{"compound": "rhombohedral potassium magnesium carbonate", "space_group": "R-3m", "method": "RPBE", "lattice parameter a [Å]": 5.278, "lattice parameter c [Å]": 18.746, "observed": "a = 5.154, c = 17.288 Å (single crystal, synchrotron single-crystal XRD)"}
{"compound": "L12 ZrRh3", "space_group": "Pm-3m", "method": "vdW-DF-cx", "lattice parameter a [Å]": 3.912, "observed": "a = 3.926 Å (Cu3Au type)"}
{"compound": "tetragonal CoGa3", "space_group": "P42/mnm", "method": "B3LYP", "lattice parameter a [Å]": 6.278, "lattice parameter c [Å]": 6.532, "observed": "a = 6.23, c = 6.431 Å (tetragonal)"}
{"compound": "hcp dysprosium", "space_group": "P63/mmc", "method": "rev-vdW-DF2", "lattice parameter a [Å]": 3.560, "lattice parameter c [Å]": 5.561, "observed": "a = 3.591, c = 5.65 Å (hcp (α), 297 K)"}
{"compound": "RbOs2O6", "space_group": "Fd-3m", "method": "PBE0", "lattice parameter a [Å]": 10.098, "observed": "a = 10.114 Å (β-pyrochlore)"}
{"compound": "K2AgVS4", "space_group": "Fddd", "method": "vdW-DF2", "lattice parameter a [Å]": 6.041, "b-axis lattice constant [Å]": 13.195, "lattice parameter c [Å]": 22.366, "observed": "a = 5.807, b = 12.939, c = 22.296 Å (diffraction, on the paper's own axes)"}
{"compound": "tetragonal Cr5Ge3", "space_group": "I4/mcm", "method": "MS2", "lattice parameter a [Å]": 9.377, "lattice parameter c [Å]": 4.752, "observed": "a = 9.427, c = 4.786 Å (D8m)"}
{"compound": "monoclinic Cr2K3P3S12", "space_group": "P21/c", "method": "optB88-vdW", "remark": "it relaxed far from the starting structure", "lattice parameter a [Å]": 9.706, "b-axis lattice constant [Å]": 11.922, "lattice parameter c [Å]": 19.431, "angle between the a and c axes [deg]": 113.71}